Task: estimate the a calculation of effective masses (r2SCAN on HSE06's structure, without spin-orbit coupling) result for monoclinic ordered Sc₀.₁₂₅Al₀.₈₇₅N (Cm, no. 8).
Answer: smallest principal value of the conduction-band effective mass tensor 0.32 m0, electron effective mass in the heaviest direction 0.33 m0, electron DOS mass 0.32 m0, interband spacing to the next-higher band at the electron band edge 0.61 eV, closest approach in energy of the next band to the lowest conduction band in the vicinity of the CBM 0.48 eV and abs(E_c↑ − E_c↓) 0.00 eV

Q: What does r²SCAN give for the (103) face of tetragonal WGe₂ (tungsten germanide) (I4/mmm, no. 139)?
A: The work function φ is 4.45 eV.

Task: estimate the r²SCAN result for the (001) face of tetragonal Nb₃Au₂ intermetallic (I4/mmm, no. 139).
Answer: work function φ 4.73 eV

Q: What does r²SCAN give for a monoclinic LiGaSi₂Se₆(11-1) slab (Cc, no. 9) (remark: perhaps lowered by a distortion)?
A: The specific surface energy is 0.29 J m⁻².

Task: estimate the r²SCAN result for monoclinic Ag₂HgGeSeS₃ (Cm, no. 8).
Answer: smallest principal value of the conduction-band effective mass tensor 0.10 m0, electron effective mass in the heaviest direction 0.14 m0, interband spacing to the next-higher band at the electron band edge 2.42 eV, closest approach in energy of the next band to the lowest conduction band in the vicinity of the CBM 2.32 eV, abs(E_c↑ − E_c↓) 0.00 eV and lowest hole effective mass in any crystal direction 0.46 m0

Q: What does optB86b-vdW give for hexagonal BaTl₂ intermetallic (P6₃/mmc, no. 194)?
A: The volume is 33.9 Å3/atom.

Task: estimate the Meep, on r2SCAN result for orthorhombic PbNbO₃ (lead niobium oxide) (Imma, no. 74).
Answer: WGP ER (λ = 248 nm) 37.6 dB and wire-grid transmittance T at λ = 248 nm 35 %

Q: What does r²SCAN give for tetragonal La₃Ti₂N₆ (lanthanum titanium nitride) (I4/mmm, no. 139)?
A: The shear modulus G is 78 GPa and the modulus of elasticity is 201 GPa.

Q: What does r2SCAN+U, Reuss's bound at 300 K give for orthorhombic BaNd₂NiO₅ (barium neodymium nickel oxide) (Immm, no. 71)?
A: The Reuss-averaged bulk modulus at 300 K from r2SCAN with a Hubbard U correction is 125.1 GPa.

Q: What does r²SCAN give for the (010) face of orthorhombic ScRhSi₂ (scandium rhodium silicide) (Pnma, no. 62)?
A: The work function φ is 4.30 eV.

Task: estimate the r2SCAN+rVV10 result for the (001) face of orthorhombic BiCuTe₂ (bismuth copper telluride) (Pnma, no. 62).
Answer: specific surface energy 0.28 J m⁻²

Task: estimate the strained cells' stresses (r2SCAN) result for stannite CuZn2GaSe4 (I-42m).
Answer: longitudinal modulus used as AMSET input 109 GPa

Task: estimate the r2SCAN+U result for HgFe2(AsO4)2(OH)2 (P21/c).
Answer: D_calc 5.21 g/cm³ and energy relative to competing phases 3 meV/atom

Q: What does HSE06 give for Ti2VO5 (C2/c)?
A: The volume is 10.6 Å3/atom.

Q: What does r²SCAN give for monoclinic Ba₃PdIn₂ intermetallic (C2/c, no. 15)?
A: The net magnetic moment μ is 0.00 μ_B/atom.

Q: What does Boltzmann equation in PET-MAD, on a structure that the potential relaxed and DFT didn't give for chalcopyrite-type ZnGeP₂ (temperature: 300)?
A: The ratio of coherences' conductivity κ_C to total lattice thermal conductivity at 300 K (Boltzmann equation, machine-learned force field) is 0.67 %, the 4ph share of the total scattering rate of heat-carrying phonons at 300 K (phonon BTE with an ML potential) is 9.2 %, the phonon mean free path at 50% cumulative lattice thermal conductivity at 300 K (BTE, machine-learning potential) is 403.2 nm, the 300 K lattice thermal conductivity (LTC) along a from the Peierls–Boltzmann equation using a machine-learned potential is 40.16 W/m-K, the κ_L along b at 300 K (BTE, MLIP) is 40.16 W/m-K and the c-axis lattice thermal conductivity at 300 K from the Boltzmann transport equation with a machine-learned potential is 39.60 W/m-K.
When ZnGeP2 (I-42d) is measured, the thermal conductivity is 35 W/(m K) (in the basal plane, 300 K) and the thermal conductivity is 36 W/(m K) (chalcopyrite, single crystal, along c).